Calculated properties

formula & space group & case & method & result & experiment \\
\hline
MnAg₂SeO₆ & R3 & FM configuration & PBEsol & cell length a 4.957 Å; lattice parameter c 16.49 Å; density 6.325 g/cm³; mean nearest-neighbour (NN) spacing 1.940 Å & - \\
ordered In₀.₆Al₀.₄Sb₀.₆As₀.₄ & Cm & ε_biax = +2% in the (001) plane & HSE06 & cell length a 14.85 Å; b-axis lattice constant 4.473 Å; lattice parameter c 10.67 Å; density 4.986 g/cm³; mean nearest-neighbour (NN) spacing 2.608 Å; shortest In nearest-neighbour distance 2.677 Å & - \\
BaHgSn & P63/mmc & - & r2SCAN & cell length a 4.949 Å; lattice parameter c 9.676 Å; density 7.390 g/cm³; mean nearest-neighbour (NN) spacing 3.153 Å & a = 4.862, c = 9.721 Å (diffraction) \\
Zr8Pt4Zn3Hg & Immm & - & r2SCAN & cell length a 6.373 Å; b-axis lattice constant 7.981 Å; lattice parameter c 11.74 Å; density 10.60 g/cm³; mean nearest-neighbour (NN) spacing 2.863 Å; shortest Pt nearest-neighbour distance 2.849 Å & - \\
GaSc₅Te₄ & I4/m & at 0.5 GPa & r2SCAN & cell length a 9.231 Å; lattice parameter c 5.796 Å; density 5.412 g/cm³; mean nearest-neighbour (NN) spacing 2.789 Å; shortest Ga nearest-neighbour distance 2.668 Å; longest Ga bond length in the first coordination shell 2.898 Å & - \\
Cr₃HfC₂N₂ & C2/m & - & r2SCAN & cell length a 11.56 Å; b-axis lattice constant 2.867 Å; lattice parameter c 4.910 Å; density 8.656 g/cm³; mean nearest-neighbour (NN) spacing 2.046 Å; conventional unit-cell parameter β 114.3 deg & - \\
low-temperature monoclinic BaBiO3 & P21/c & - & PBEsol & cell length a 6.161 Å; b-axis lattice constant 6.144 Å; lattice parameter c 10.60 Å; density 7.989 g/cm³; mean nearest-neighbour (NN) spacing 2.260 Å; conventional unit-cell parameter β 125.2 deg & BaBiO3 (orthorhombic): density 7.88 g/cm³ \\
C28H22O2S4 & P21/c & - & r2SCAN+D3(BJ) & cell length a 10.67 Å; b-axis lattice constant 5.437 Å; lattice parameter c 20.58 Å; density 1.459 g/cm³; mean nearest-neighbour (NN) spacing 1.192 Å; conventional unit-cell parameter β 98.58 deg & a = 10.771, b = 5.514, c = 20.877 Å (single crystal, 293 K, single-crystal X-ray diffraction, on the paper's own axes) \\
WNb₂Hf₂C₅ & R3m & at 3 GPa & r2SCAN & cell length a 3.182 Å; lattice parameter c 77.88 Å; density 11.48 g/cm³; mean nearest-neighbour (NN) spacing 2.235 Å; shortest Nb nearest-neighbour distance 2.221 Å; longest Nb bond length in the first coordination shell 2.263 Å & - \\
ordered CuGa₀.₅Al₀.₅Se₂ & Aem2 & ε_biax = +3.6% in the (001) plane & r2SCAN & cell length a 8.204 Å; b-axis lattice constant 8.220 Å; lattice parameter c 10.63 Å; density 5.002 g/cm³; mean nearest-neighbour (NN) spacing 2.403 Å; shortest Ga nearest-neighbour distance 2.414 Å & - \\
Sn₂MoS₄Se₂ & C2/m & - & r2SCAN+rVV10 & cell length a 19.48 Å; b-axis lattice constant 3.595 Å; lattice parameter c 5.899 Å; density 4.981 g/cm³; mean nearest-neighbour (NN) spacing 2.536 Å; conventional unit-cell parameter β 90.75 deg & - \\
SOI₂ & P2₁/c & at 1 GPa & rev-vdW-DF2 & cell length a 8.986 Å; b-axis lattice constant 6.215 Å; lattice parameter c 7.980 Å; density 4.546 g/cm³; mean nearest-neighbour (NN) spacing 2.033 Å & - \\